{"formula": "Cs₂Li₂CuGaS₄", "sg": "Ibam", "xc": "hybrid DFT (HSE06)", "calculated electronic band gap [eV]": 3.57}
{"formula": "GdV₃O₆", "sg": "P2₁2₁2₁", "xc": "hybrid DFT (HSE06)", "calculated electronic band gap [eV]": 2.57}
{"formula": "CsTh2Te3", "sg": "P-3m1", "xc": "DFT-PBEsol", "calculated electronic band gap [eV]": 0.00}
{"formula": "spinel CdGa2O4", "sg": "Fd-3m", "lab value": "band gap = 3.5 eV (powder, diffuse reflectance)", "xc": "DFT (r2SCAN)", "calculated electronic band gap [eV]": 2.36}
{"formula": "NaSr₂AsO₄", "sg": "Pmn2₁", "xc": "hybrid DFT (HSE06)", "calculated electronic band gap [eV]": 4.62}
{"formula": "Na₂ZnO₂", "sg": "P2₁/c", "xc": "G0W0 with spin-orbit coupling", "calculated electronic band gap [eV]": 3.98}
{"formula": "Ca₆Ti₅H₄O₁₄", "sg": "P1", "case": "without spin polarization", "xc": "r²SCAN+U", "calculated electronic band gap [eV]": 2.75}
{"formula": "TlGd4Al3Ta2O16", "sg": "C2/c", "xc": "hybrid DFT (HSE06)", "calculated electronic band gap [eV]": 4.15}
{"formula": "AgAlSeS", "sg": "Pna21", "xc": "DD-r²SCANH with spin-orbit coupling", "calculated electronic band gap [eV]": 3.39}
{"formula": "BaB₄N₅H", "sg": "P2₁/c", "xc": "hybrid DFT (HSE06)", "calculated electronic band gap [eV]": 3.79}
{"formula": "Na₄CuSc₂In₃ZrS₁₂", "sg": "P2₁/m", "xc": "hybrid DFT (HSE06)", "calculated electronic band gap [eV]": 1.92}
{"formula": "anatase TiO₂", "sg": "I4₁/amd", "lab value": "band gap = 3.2 eV (anatase)", "xc": "evGW0", "calculated electronic band gap [eV]": 4.18}
{"formula": "Ta₁₄Te₇Se₁₉", "sg": "R3", "xc": "r²SCAN+rVV10", "calculated electronic band gap [eV]": 0.00}
{"formula": "InSbO₄", "sg": "P2/c", "xc": "hybrid DFT (HSE06)", "calculated electronic band gap [eV]": 2.94}
{"formula": "2H-WSe₂", "lab value": "band gap = 1.22 eV (indirect)", "xc": "G0W0 with spin-orbit coupling", "calculated electronic band gap [eV]": 1.39}
{"formula": "Ba₁₈NiHf₈O₃₆", "sg": "I4/mmm", "xc": "hybrid DFT (HSE06)", "calculated electronic band gap [eV]": 2.39}